According to PBEsol, BaLa₂O₂ [I4/mmm, #139] (+3% biaxial strain parallel to (110)) has a calculated band gap of 0.00 eV.
At the r2SCAN level, V₃Pt₅ [Cmmm, #65] shows a volume of 14.4 Å³/atom.
At the PBEsol level, YLuAl2O6 [P4/mmm] shows a volume of 9.8 Å³/atom.
At the r2SCAN level, Ir3Si2 [P-3m1] (-1% biaxial strain in the (0001) plane) shows a lattice constant a of 3.945 Å, a lattice constant c of 5.230 Å, a density of 14.91 g/cm³, a mean distance to the nearest neighbour of 2.397 Å, a shortest distance from Si to its first shell of neighbours of 2.366 Å and a longest distance from Si to its first shell of neighbours of 2.807 Å. Measurements on unstrained Ir3Si2 (hexagonal, P63/mmc) find a density of 15.22 g/cm³.
At the HSE06 level, V2FePt9 [P4/mmm] (remark: doubtful) shows a volume of 14.8 Å³/atom.
At the r2SCAN level, PbCdSe₂ [P3m1, #156] shows an electron effective mass of 0.37 m_e.
At the r2SCAN level, Sc₂Sb₂Se₃Te₃ [Imm2, #44] shows a density of 5.588 g/cm³, a mean distance to the nearest neighbour of 2.803 Å, a lattice constant a of 3.863 Å, a lattice constant b of 5.524 Å, a lattice constant c of 26.55 Å and a mean distance from the Sc site to its 6 nearest neighbours of 2.810 Å.
At the r2SCAN level, AgSn [Cmmm] shows a formation energy of 0.18 eV/atom.
According to HSE06, FeWSe₄ [P2/c, #13] has a calculated band gap of 0.00 eV.
According to vdW-DF-cx, KFeF₆ [R3̄, #148] (remark: doubtful: it includes the strain energy of another functional's geometry) has a formation energy of -2.37 eV/atom.
According to r2SCAN+rVV10, SrSnS₂ [Amm2, #38] has a volume of 24.6 Å³/atom.
At the r2SCAN+SOC level, ScMnRuGe₂ [I4̄m2, #119] shows a magnetic moment of 0.58 μB/atom.
According to PBEsol, Ru₄SiGe [Pmc2₁, #26] has a lattice constant a of 4.037 Å, a lattice constant b of 7.447 Å, a lattice constant c of 5.277 Å, a density of 10.57 g/cm³ and a mean distance to the nearest neighbour of 2.458 Å.
At the LDA level, H6SeSBr2 [R3m] (-1% biaxial strain in the (0001) plane) shows a hole mass (harmonic mean over directions) of 0.765 m_e.
At the PBEsol level, PuPd₃C [Pm3̄m, #221] shows a density of states within about 0.2 eV of the Fermi level of 2.887 states/eV per atom, a spin polarisation near the Fermi level of 76.07 %, an elastic constant C11 of 232.9 GPa, an elastic constant C12 of 136.4 GPa, an elastic constant C44 of -12.42 GPa and a largest spin moment on one atom of 4.933 μB.
At the GFN1-xTB (tight binding) level, rock salt InP [Fm3̄m, #225] shows a volume of 20.1 Å³/atom. As measured, InP (F-43m) has a volume of 25.41 Å³/atom (diffraction).
At the r2SCAN level, Cu₂HgPbSeTe₃ [Cm, #8] shows a density of states within about 0.2 eV of the Fermi level of 0.242 states/eV per atom.
At the PBEsol level, indium β-alumina (InAl₁₁O₁₇) (-1% biaxial strain parallel to (101̄0)) (remark: without LO-TO splitting) shows a highest zone-center phonon of 1072 cm-1.
At the r2SCAN-L level, AuCu₂GaTe₄ [Fmm2, #42] shows a density of states within about 0.4 eV of the Fermi level of 0.549 states/eV per atom.
At the r2SCAN level, CsHg [P1̄, #2] shows a density of states within about 0.2 eV of the Fermi level of 0.730 states/eV per atom, a shear modulus (Hill average) of 2.76 GPa, a Young's modulus (Hill average) of 7.36 GPa, a Poisson's ratio (Hill average) of 0.334, a longitudinal speed of sound in a polycrystal of 1.397 km/s and a transverse speed of sound in a polycrystal of 0.697 km/s.
According to GLLB-SC, Cd5BeSSe5 [P3m1] has a calculated smallest direct gap of 1.641 eV.
According to r2SCAN+rVV10, CoPt₅Zn₄ [P4/mmm, #123] has a magnetic moment of 0.25 μB/atom.
According to PBEsol, Ti2PtNiSi2 [R3m] has a lowest optical phonon at the zone centre (negative if imaginary) of 125.5 cm⁻¹, an onset of strong absorption (10 per μm) of 1.475 eV, a reflectance at 589 nm of 57.88 %, a refractive index at 589 nm of 5.503, an extinction coefficient at 589 nm of 3.157 and a refractive index at 193 nm of 1.742.
At the r2SCAN+rVV10 level, ZrTiPd₂Si₂ [I4̄, #82] (remark: doubtful: it includes the strain energy of another functional's geometry) shows an energy relative to the P-4m2 order with 100% unlike pairs of 509.4 meV/atom.